Calculated properties

According to GGA-PBEsol, IrNdSi$_3$ [I4mm] (at the lattice parameters of NdCoSi$_3$) has a computed E$_g$ of 0.00 eV.
According to HSE, AlPbO3 [P-31m] (+1% uniaxial strain along [11-20]) has a computed E$_g$ of 1.40 eV.
At the HSE level, BaYAgS3 [Cmcm] shows a computed E$_g$ of 2.56 eV.
At the HSE level, CaC4Se4 [I41/amd] shows a computed E$_g$ of 1.71 eV.
According to HISS+SOC, MoV$_3$ [P4/mmm] has a computed E$_g$ of 0.00 eV.
At the vdW-DF-cx level, Pb$_2$O$_3$ [P2$_1$/c] shows a computed E$_g$ of 1.16 eV.
At the HSE level, CaYZn2 [Fm-3m] shows a computed E$_g$ of 0.00 eV.
At the DD-PBE0 level, Ga3AlN4 [Amm2] (-1.5% uniaxial strain along [001]) shows a computed E$_g$ of 3.68 eV. In the lab, Ga3AlN4 (alloy, P63mc) shows a band gap of 3.95 eV (film, 106 nm, 300 K, spectroscopic ellipsometry).
According to optB88-vdW, WMo2Se2Te4 [P3m1] (+2% biaxial strain in the (0001) plane) has a computed E$_g$ of 0.22 eV.
At the GW (G0W0@HSE06) level, HfZr2Se3S3 [P1] shows a computed E$_g$ of 1.58 eV.
According to r²SCAN, pyrite FeS$_2$ (under 5 GPa) has a computed E$_g$ of 0.85 eV.
According to GGA-PBEsol, Pd$_2$MoZr$_3$Si$_3$ [Amm2] has a computed E$_g$ of 0.00 eV.
According to HISS, Ti$_2$MoZrSi$_4$ [Pm] has a computed E$_g$ of 0.00 eV.
At the rVV10 level, Hf2CoN [Cmcm] (-1.6% uniaxial strain along [010]) shows a computed E$_g$ of 0.00 eV.
According to optB86b-vdW, akimotoite (MgSiO$_3$) [R$\bar{3}$] (strained +4.5% in shear between [11$\bar{2}$0] and [0001]) has a computed E$_g$ of 6.30 eV. Measurements on unstrained MgSiO3 (enstatite, Pbca) find a band gap of 8.8 eV (300 K, normal-incidence specular reflectance).
According to r2SCAN0, ordered Cd$_{0.25}$Hg$_{0.25}$Zn$_{0.5}$Se [I$\bar{4}$] has a computed E$_g$ of 2.24 eV.
At the MS1 level, RbRhS2 [R3m] shows a computed E$_g$ of 1.66 eV.
According to GW (G0W0@HSE06), hexagonal Ge$_2$Bi$_2$Te$_5$ has a computed E$_g$ of 1.01 eV.
According to r2SCANh, NaCd2ScSe3S [Cm] has a computed E$_g$ of 2.69 eV.
According to rSCAN, WTa [Cmmm] has a computed E$_g$ of 0.00 eV.
At the M06 level, Li2GaAlO4 [I-4] shows a computed E$_g$ of 6.75 eV.
According to HSE, Al$_5$Ir [Pmmm] (+0.8% (010) biaxial strain) has a computed E$_g$ of 0.00 eV.
According to GGA-PBEsol, ZnPtBa [P6$_3$/mmc] has a computed E$_g$ of 0.00 eV.
According to AM05, In$_3$Hg$_3$As$_2$PSe$_3$ [Cm] (+3% (010) biaxial strain) has a computed E$_g$ of 0.00 eV.